First-principles data

lonsdaleite (C), (0001) face, 10.4 Å film, hydrogen-capped by LAK => CBM depth below vacuum 0.51 eV
InGaZnO4 (R3m), (11-20) surface, 6.6 Å film by PBEsol => CBM depth below vacuum 4.79 eV
NaBeAs (P63/mmc), (11-20) surface, 5.7 Å film by HSEsol => CBM depth below vacuum 3.01 eV
MgV2O6(110) (C2/m), 12.7 Å film by PBE0 => CBM depth below vacuum 3.96 eV
Ga3PAs2(010) (Imm2), 6.0 Å film by r²SCAN => CBM depth below vacuum 4.76 eV
Ge2STe(010) (Cm), 4.0 Å film by PBEsol => CBM depth below vacuum 4.01 eV
In2GaAs2Sb (P3m1), (11-20) surface, 8.6 Å film by PBEsol => CBM depth below vacuum 3.99 eV
Zn5Se4Te(100) (I-4m2), 4.1 Å film by PBE => CBM depth below vacuum 3.43 eV
GeSi2C2Sn(100) (I-4m2), 3.5 Å film by PBEsol => CBM depth below vacuum 3.63 eV
R8 Si (R-3), (10-11) surface, 10.4 Å film, hydrogen-capped by WC => CBM depth below vacuum 3.93 eV
Hf4ZrSe10 (C2/m), two-dimensional (2D) nanosheet, 2 layers by HSE06@PBE => CBM depth below vacuum 4.65 eV
epsilon-In2S3(0001), 11.7 Å film by PBE => CBM depth below vacuum 5.84 eV
WS2 (P63/mmc), sheet, 5 layers by PBE => CBM depth below vacuum 3.90 eV; vs expt.: WS2 (R3m): electron affinity 3.62 eV (film, 1 layer, inverse photoemission with UPS)
YAlO3 (R-3c), (11-20) surface, 10.5 Å film by PBE => CBM depth below vacuum 2.40 eV
Ge4Se3S, two-dimensional (2D) nanosheet by HSEsol => CBM depth below vacuum 3.14 eV
SrF2, thin film exposing the (110) face, about 8 Å thick, with Pb for the outermost Sr by PBE => CBM depth below vacuum 1.71 eV